Computed values

Q: What does rev-vdW-DF2 give for ZnSnPAs (space group Pmm2) (+1% uniaxial strain along [010])?
A: The V/N is 25.0 Å³ per atom.

Q: What does MACE-MPA-0 (machine-learned potential) give for Hf4AuCuAl6 (space group C2/m)?
A: The V/N is 17.2 Å³ per atom.

Q: What does GGA-PBE give for ordered Zr0.5Ti4.5Ge3 (space group Amm2) (under 3 GPa pressure)?
A: The V/N is 16.4 Å³ per atom.

Task: estimate the rigid-ion Morse (force field) result for ZrO2 (space group P4_2/nmc) (under biaxial strain of -1.2% in the (001) plane) (remark: doubtful).
Answer: V/N 10.8 Å³ per atom
Experiment gives unstrained ZrO2 (P42/nmc) a volume of 11.13 Å³/atom (diffraction).

Task: estimate the SevenNet-l3i5 (machine-learned potential) result for CoNiF4 (space group P2_1/c) (uniaxial strain ∥ [010]: -0.75%).
Answer: V/N 11.9 Å³ per atom

Task: estimate the PBEsol+D3(BJ) result for InTe (space group P6_3/mmc) (under biaxial strain of -1.2% in the (0001) plane).
Answer: V/N 32.7 Å³ per atom
When unstrained InTe (Fm-3m) is measured, the volume is 29.22 Å³/atom (diffraction).

Task: estimate the r²SCAN result for Ba2TaZrO6 (space group P4/mmm).
Answer: V/N 14.3 Å³ per atom

Q: What does GGA-PBEsol give for Fe2CoNi (space group Pmmm)?
A: The V/N is 10.8 Å³ per atom.

Task: estimate the GGA-PBE result for ordered PbS0.6Te0.4 (space group R-3m).
Answer: V/N 30.2 Å³ per atom

Q: What does PBE+D3(BJ) give for W3MoS2Se6 (space group Pm) (+4.5% uniaxial strain along [010])?
A: The V/N is 19.7 Å³ per atom.

Q: What does MACE-MPA-0 (machine-learned potential) give for YScTa2O8 (space group P2) (uniaxial strain ∥ [100]: -1.5%)?
A: The V/N is 12.6 Å³ per atom.

Task: estimate the PET-OMat-S (machine-learned potential) result for CuPt-ordered In0.5Ga0.5Sb (under biaxial strain of -2% in the (11-20) plane).
Answer: V/N 32.5 Å³ per atom

Q: What does MACE-MPA-0 (machine-learned potential) give for epsilon-NbN (space group P63/mmc) (started as P63/mmc)?
A: The V/N is 10.9 Å³ per atom.
Experimentally, NbN (Fm-3m) has a volume of 10.57 Å³/atom (diffraction).

Q: What does LDA give for InZnBiS4 (space group I-4) (under 0.5 GPa pressure)?
A: The V/N is 24.0 Å³ per atom.

Q: What does GGA-PBE give for MgZnTe2 (space group P3m1)?
A: The V/N is 31.9 Å³ per atom.

Q: What does GGA-PBE give for Fe5Ni3 (space group Cmmm)?
A: The V/N is 11.5 Å³ per atom.

Q: What does PBE+D3(BJ) give for 1T-HfSe2 (under biaxial strain of -1.5% in the (0001) plane)?
A: The V/N is 23.6 Å³ per atom.

Task: estimate the LDA result for TiWSi2 (space group Pmm2).
Answer: V/N 14.1 Å³ per atom

Q: What does PET-OMat-S (machine-learned potential) give for Ga-III?
A: The V/N is 18.9 Å³ per atom.
As measured, Ga (Cmcm) has a volume of 18.63 Å³/atom (220 K, diffraction).

Task: estimate the GGA-PBE result for TaWCo6 (space group P4/mmm) (uniaxial strain ∥ [110]: -1.2%).
Answer: V/N 11.7 Å³ per atom

Task: estimate the MACE-MPA-0 (machine-learned potential) result for WNb2Mo3Co7 (space group R3m).
Answer: V/N 13.1 Å³ per atom

Q: What does GGA-PBEsol give for GeGa2S4 (space group I-4m2)?
A: The V/N is 18.2 Å³ per atom.

Task: estimate the r²SCAN result for LuBiAl2O6 (space group Fm-3m).
Answer: V/N 10.3 Å³ per atom

Task: estimate the PBE+rVV10L result for RbNbF3 (space group Pm-3m) (remark: doubtful: a missing or small moment may come from starting with too little spin, or none).
Answer: V/N 16.3 Å³ per atom